First-principles data

With DFT (PBEsol), we obtain for Ti$_2$TaMo$_2$ in #166 (remark: without LO-TO splitting) a top zone-centre optical mode of 255 cm-1.

With DFT (PBEsol), we obtain for InBNP in #8 (remark: without LO-TO splitting) a top zone-centre optical mode of 1154 cm-1.

Calculations on Sc$_5$CuZn$_4$ in #123 with DFT (PBEsol) (remark: without LO-TO splitting) yield a top zone-centre optical mode of 231 cm-1.

Calculations on MgZrPdAg in F-43m with PET-MAD-S 1.6 (machine-learned potential) (remark: without LO-TO splitting) yield a top zone-centre optical mode of 245 cm-1.

Calculations on Sn$_2$Si$_5$ in #12 with PET-MAD-S 1.6 (machine-learned potential) (remark: without LO-TO splitting) yield a top zone-centre optical mode of 479 cm-1.

With MACE-MPA-0 (machine-learned potential), we obtain for Sc$_3$Mo$_4$ in #139 (remark: without LO-TO splitting) a top zone-centre optical mode of 225 cm-1.

With PET-OMAD-S+D3(BJ) (machine-learned potential), we obtain for InSb$_3$STe$_5$ in #8 (remark: without LO-TO splitting) a top zone-centre optical mode of 176 cm-1.

With MACE-MPA-0 (machine-learned potential), we obtain for Ni$_3$ZnAl$_2$ in #123 (remark: without LO-TO splitting) a top zone-centre optical mode of 319 cm-1.

With PET-OMat-S (machine-learned potential), we obtain for RhPtNi$_2$ in #99 (remark: without LO-TO splitting) a top zone-centre optical mode of 250 cm-1.

Calculations on AuInBi in #166 with PET-MAD-S 1.6 (machine-learned potential) (remark: without LO-TO splitting) yield a top zone-centre optical mode of 135 cm-1.

Calculations on CaRhBi$_2$ in #129 with DFT (PBEsol) (remark: without LO-TO splitting) yield a top zone-centre optical mode of 177 cm-1.

Calculations on CaZnPH in #166 with DFT (PBEsol) (remark: without LO-TO splitting) yield a top zone-centre optical mode of 1295 cm-1.

With DFT (PBEsol), we obtain for ZrNbNiP in P21/m (remark: without LO-TO splitting) a top zone-centre optical mode of 396 cm-1.

Calculations on WPd$_{12}$ in #204 with PET-MAD-S 1.6 (machine-learned potential) (remark: without LO-TO splitting) yield a top zone-centre optical mode of 222 cm-1.

With DFT (PBEsol), we obtain for Au$_7$CuAl$_2$ in #139 (remark: without LO-TO splitting) a top zone-centre optical mode of 317 cm-1.

Calculations on Co2Ni2GeSi3 in Fmm2 with DFT (PBEsol) (remark: without LO-TO splitting) yield a top zone-centre optical mode of 400 cm-1.

With PET-OMat-S (machine-learned potential), we obtain for Co$_5$Pd$_2$ in #12 (remark: without LO-TO splitting) a top zone-centre optical mode of 255 cm-1.

With PET-MAD-S 1.6+D3(BJ) (machine-learned potential), we obtain for Rb$_2$TeCl$_6$ in #87 (remark: without LO-TO splitting) a top zone-centre optical mode of 296 cm-1. Experimentally, Rb2TeCl6 (Fm-3m) has a highest zone-centre phonon of 300 cm⁻¹ (powder, Raman).

Calculations on Pb$_4$AsI$_5$ in #12 with DFT (PBEsol) (remark: without LO-TO splitting) yield a top zone-centre optical mode of 146 cm-1.

With DFT-LDA, we obtain for Zr$_2$AuGe$_2$ in #127 (remark: without LO-TO splitting) a top zone-centre optical mode of 281 cm-1.

With DFT (PBEsol), we obtain for CaYO$_2$Cl in #12 (remark: without LO-TO splitting) a top zone-centre optical mode of 539 cm-1.

With r2SCAN meta-GGA, we obtain for CsRbTlSb in Imm2 (remark: without LO-TO splitting) a top zone-centre optical mode of 119 cm-1.

With DFT (PBEsol), we obtain for La3Co2Ge4 in C2/m (remark: without LO-TO splitting) a top zone-centre optical mode of 282 cm-1.

Calculations on CsThS2F in P21/m with DFT (PBEsol) (remark: without LO-TO splitting) yield a top zone-centre optical mode of 448 cm-1.

With SevenNet-0+D3(BJ) (machine-learned potential), we obtain for TaVMo$_2$O$_{11}$ in #160 (remark: without LO-TO splitting) a top zone-centre optical mode of 979 cm-1.

Calculations on MgZr$_4$Cu in #123 with MACE-MPA-0 (machine-learned potential) (remark: without LO-TO splitting) yield a top zone-centre optical mode of 223 cm-1.

Calculations on FeIr$_2$Ni$_8$ in #12 with r2SCAN meta-GGA (remark: doubtful; without LO-TO splitting) yield a top zone-centre optical mode of 268 cm-1.

With PET-OMAD-S (machine-learned potential), we obtain for MgCu$_2$SiS$_4$ in #121 (remark: without LO-TO splitting) a top zone-centre optical mode of 501 cm-1.

With DFT (PBEsol), we obtain for Au$_2$Ga$_2$Sb in #194 (remark: without LO-TO splitting) a top zone-centre optical mode of 166 cm-1.

Calculations on BaZrWN$_4$ in #11 with DFT (PBEsol) (remark: without LO-TO splitting) yield a top zone-centre optical mode of 960 cm-1.

Calculations on Mg$_2$Cd$_3$Se$_3$Te$_2$ in #160 with DFT (PBEsol) (remark: without LO-TO splitting) yield a top zone-centre optical mode of 309 cm-1.

With DFT (PBEsol), we obtain for Ba$_2$HfOS$_3$ in #71 (remark: without LO-TO splitting) a top zone-centre optical mode of 386 cm-1.